TiGeSi<sub>2</sub>O<sub>8</sub> (space group P3m1), at 10 GPa | PET-OMAD-S (machine-learned potential) | atomic volume 18.2 Å3/atom
Ba2PCl (space group R-3m), +4.5% uniaxial strain along [1-100] | LDA | unit-cell edge length c 21.28 Å | density ρ 4.287 g/cc | mean distance to the closest neighbouring atom 3.161 Å | minimum first-shell distance around P 3.125 Å | largest P–ligand distance in the first coordination shell 3.173 Å | mean strain normal to the load axis -1.525 % [experiment: unstrained Ba2PCl (R-3m): a = 4.631, c = 22.71 Å (diffraction); unstrained Ba2PCl (anti-α-NaFeO2 type, R-3m): density 4.01 g/cm³]
HfW<sub>2</sub>MoN<sub>4</sub> (space group P3m1) | AM05 | density of electronic states g(E) within roughly 0.2 eV on either side of the Fermi level 0.352 states/eV per atom
Ge<sub>8</sub>SSe<sub>7</sub> (space group Pm), -1.2% biaxial strain in the (001) plane | LDA (remark: doubtful: the gap is so narrow that the bands may be crossed or inverted) | computed minimum direct band gap 0.448 eV
RuPd (space group P4/mmm) | r²SCAN (remark: without LO-TO splitting) | top zone-centre optical mode 206 cm^-1
K<sub>3</sub>TaNb<sub>2</sub>O<sub>9</sub> (space group P4mm), +4.5% shear strain between [110] and [001] | GGA-PBEsol | τ 3.968 GPa
CdSiBi<sub>2</sub> (space group P3m1) | GGA-PBEsol | atomic volume 33.4 Å3/atom
rock-salt HfN (space group Fm-3m) | optB88-vdW | compression modulus 276 GPa [experiment: bulk modulus 260 GPa]
TiCoNi<sub>2</sub>Al<sub>2</sub> (space group Amm2), +1.6% uniaxial strain along [010], other dimensions held | r²SCAN | density of electronic states g(E) within roughly 0.2 eV on either side of the Fermi level 0.626 states/eV per atom | energy relative to the unstrained structure 2.834 meV per atom | longitudinal stress in uniaxial tension (+) or compression (−) 4.825 GPa
PbMgS<sub>2</sub> (space group P3m1) | MACE-MPA-0 (machine-learned potential) | ΔE<sub>f</sub> -0.86 eV atom⁻¹
Sr<sub>3</sub>CuFe<sub>2</sub>O<sub>6</sub> (space group P4/mmm) | PET-OMat-S (machine-learned potential) | atomic volume 14.1 Å3/atom
InAlPAs (space group Pmm2), at 1.5 GPa | PET-OMat-S+D3(BJ) (machine-learned potential) | atomic volume 23.5 Å3/atom
wurtzite HgTe, on the lattice of CdTe | GGA-PBEsol (remark: doubtful) | modulus of rigidity (Hill average) 12.62 GPa | modulus of elasticity (Hill average) 34.56 GPa | C11 61.51 GPa | C12 40.19 GPa | C13 29.68 GPa | C33 75.39 GPa [experiment: unstrained HgTe (F-43m): shear modulus 14.7 GPa, Young's modulus 39.4 GPa (290 K, Hill average from single-crystal stiffnesses)]
TaVO<sub>5</sub> (space group I4mm), at 8 GPa | GGA-PBEsol | lattice constant a 5.046 Å | unit-cell edge length c 8.780 Å | density ρ 4.633 g/cc | mean distance to the closest neighbouring atom 1.764 Å | minimum first-shell distance around Ta 1.834 Å | largest Ta–ligand distance in the first coordination shell 1.894 Å
Ta<sub>2</sub>W<sub>3</sub>MoN<sub>6</sub> (space group Amm2) | GGA-PBEsol | density of electronic states g(E) within roughly 0.4 eV on either side of the Fermi level 0.447 states/eV per atom
SnSi<sub>3</sub>C<sub>2</sub>Ge<sub>2</sub> (space group Cmm2), at 5 GPa | r²SCAN | atomic volume 15.6 Å3/atom